Computed values

r2SCANh run on trigonal K2N3NaO9 (P31) finished: net moment = 0.00 μB per atom
r2SCANh run on hexagonal CuLu3S7Si (P63) finished: net moment = 0.00 μB per atom
DFT-r2SCAN run on cubic C6CaFeN6Rb2 (Fm-3m) finished: net moment = 0.00 μB per atom
r2SCAN+rVV10 run on monoclinic I5La4Os (C2/m) finished: net moment = 0.00 μB per atom
DFT-r2SCAN run on Mn3Sn (Cmcm) (remark: the magnetic order is undecided) finished: net moment = 0.00 μB per atom
DFT-r2SCAN run on tetragonal zinc metaborate (ZnB2O4) (I-42d) finished: net moment = 0.00 μB per atom
DFT-PBE run on monoclinic AlCuLi4S4 (P21) finished: net moment = 0.00 μB per atom
DFT-r2SCAN run on hexagonal BBeTi (P63/mmc) finished: net moment = 0.00 μB per atom
r2SCAN+D4 run on monoclinic Br4H4NP (C2/m) finished: net moment = 0.00 μB per atom
DFT-HSE06 run on tetragonal CuF2O2Sr2 (I4/mmm) finished: net moment = 0.00 μB per atom
DFT-r2SCAN run on hexagonal As2Ru3SiZr3 (P-62m) finished: net moment = 0.00 μB per atom
r2SCAN0 run on cubic Cl6Cs2LuRb (Fm-3m) finished: net moment = 0.00 μB per atom
DFT-r2SCAN run on VMnH4 (P4/mmm) finished: net moment = 0.00 μB per atom
DFT-PBE run on orthorhombic MoNi6Rh2 (Immm) finished: net moment = 0.00 μB per atom
r2SCAN+rVV10 run on monoclinic FeCH3PO3·H2O (Pc) finished: net moment = 0.00 μB per atom
DFT-PBE run on LiFe2Ga4 (I4/mmm) finished: net moment = 0.00 μB per atom
HSEsol run on orthorhombic Al4As3NaTe2 (Amm2) finished: net moment = 0.00 μB per atom
DFT-r2SCAN run on Ti2Ge3O10 (Pmn21) finished: net moment = 0.00 μB per atom
DFT-r2SCAN run on hexagonal B4CrMg (P6/mmm) finished: net moment = 0.00 μB per atom
DFT-r2SCAN run on tetragonal B2CoFe4P (I4/mcm) finished: net moment = 1.17 μB per atom [observed: B2CoFe4P (alloy, tetragonal Cr5B3 type, I4/mcm): saturation moment per atom = 0.8387 μB (5 K, SQUID magnetometry)]
r2SCAN+rVV10 run on orthorhombic niobium oxytrifluoride (NbOF3) (Cmcm) finished: net moment = 0.00 μB per atom
DFT-r2SCAN run on Hg (Pm-3m) finished: net moment = 0.00 μB per atom
r2SCAN+U run on monoclinic CaGe2NiO6 (C2/c) finished: net moment = 0.00 μB per atom
r2SCAN+rVV10 run on cubic lanthanum trihydride (LaH3) (Fm-3m) finished: net moment = 0.00 μB per atom